orthorhombic BaAu2O4 in Cmmm, #65 | HSE06 hybrid DFT | volume: 18 Å³ per atom [measured: BaAu2O4 (I41/a): volume 15.14 Å³/atom (diffraction)]
triclinic Os2OCl8 in P-1, #2 | r2SCAN+rVV10 | volume: 23 Å³ per atom
CaSm2S2F4 in I4/mmm | DFT (PBE) | volume: 16 Å³ per atom
BaSnH3 in C2/m | HSE06 hybrid DFT | volume: 20 Å³ per atom
tetragonal Ni2FeF6 in P42/mnm, #136 | r2SCAN+U | volume: 12 Å³ per atom
monoclinic Ba5P2Br4 in C2/m, #12 | r2SCAN meta-GGA | volume: 41 Å³ per atom
tetragonal digallium pentatelluride in I4/m, #87, no spin | r2SCAN meta-GGA | volume: 33 Å³ per atom
trigonal RbCrF3 in P3121, #152 | r2SCAN+U+rVV10 | volume: 15 Å³ per atom
Ti16Ge7C6 in P3m1 | r2SCAN meta-GGA | volume: 14 Å³ per atom
tetragonal ThCrSi in P4/nmm, #129 | DFT (PBE) | volume: 20 Å³ per atom
TaN2 in P21/c | r2SCAN meta-GGA | volume: 10 Å³ per atom
tetragonal Be2AlB in I4mm, #107 | r2SCAN meta-GGA | volume: 10 Å³ per atom
rhombohedral LiThAsTe in R3m, #160 | r2SCAN+rVV10 | volume: 28 Å³ per atom
monoclinic Gd3C2Cl3 in P21/m, #11 | DFT (PBE) | volume: 23 Å³ per atom
monoclinic Cr3V2O10 in P21, #4 | r2SCAN+U | volume: 10 Å³ per atom
rhombohedral FePd6C in R-3, #148 | r2SCAN meta-GGA | volume: 14 Å³ per atom
tetragonal Sr2FeTiO6 in P4/mmm, #123 | r2SCAN+U | volume: 12 Å³ per atom
monoclinic ThC7 in C2/m, #12, no spin | r2SCAN+rVV10 | volume: 11 Å³ per atom
FeNi2Ir in P4/mmm | DFT (PBE) | volume: 12 Å³ per atom
tetragonal Ca4Bi2As in I4/mcm, #140 | DFT (PBE) | volume: 31 Å³ per atom
orthorhombic cesium tin bromide in P212121, #19, no spin | HSEsol | volume: 39 Å³ per atom
orthorhombic ThOs2B2 in Fddd, #70, no spin | r2SCAN meta-GGA | volume: 15 Å³ per atom
rhombohedral AgLuS2 in R-3m, #166 | DFT (PBE) | volume: 26 Å³ per atom
cubic NbFeCoGe in F-43m, #216 | r2SCAN meta-GGA | volume: 13 Å³ per atom